Computed values

formula	symmetry	case	method	remark	result	measured
ZnIn2	I4/mcm, #140	-	HSE06	without LO-TO splitting	highest Γ-point phonon frequency 160 cm-1	-
Sc2GeS	P6_3/mmc, #194	-	PBEsol	-	density of states within about 0.2 eV of the Fermi energy 0.460 states/eV per atom; modulus of rigidity (Hill average) 36.04 GPa; Young's modulus E in the Hill approximation 95.11 GPa; second-order elastic constant C11 104.9 GPa; second-order elastic constant C12 71.42 GPa; second-order elastic constant C13 70.88 GPa	-
Zr4Ta4Si3Ge	I4mm	-	PBEsol	-	heat of formation -0.7 eV atom⁻¹	-
ordered Sn0.25Si0.75	P-3m1, #164	-	PBEsol	without LO-TO splitting	highest Γ-point phonon frequency 466 cm-1	-
ordered Sr3Si0.5Ge0.5O	Imm2, #44	at p = 2 GPa	HSE06	-	theoretical direct band gap 0.550 eV	-
Ga3AlBi3As	Pm	-	HSE06	-	heat of formation -0.1 eV atom⁻¹	-
Ag2GaAlS4	I-4	-	TPSS	doubtful: it includes the strain energy of another functional's geometry	heat of formation -0.6 eV atom⁻¹	-
wurtzite-stannite Ag2ZnSiS4	-	-2% isotropic strain within the (001) plane	B1WC	-	theoretical E_g 2.5 eV	unstrained Ag2ZnSiS4 (Pc): optical gap 3.28 eV (at an unstated temperature, by diffuse reflectance spectroscopy)
ordered CuGaS0.5Te1.5	C2, #5	-	r2SCAN	doubtful	static dielectric constant ε_0 13	-
CsRb2RhF6	R-3, #148	-	LDA	-	heat of formation -2.5 eV atom⁻¹	-
Na2ZnSnS4	I-42m	-	HSE06	-	theoretical E_g 2.6 eV	Na2ZnSnS4 (tetragonal, I-4): band gap 3.1 eV
RbSrTlCl6	P312, #149	fixed CsSrTlCl6 cell	r²SCAN+D4	-	static dielectric constant ε_0 7	-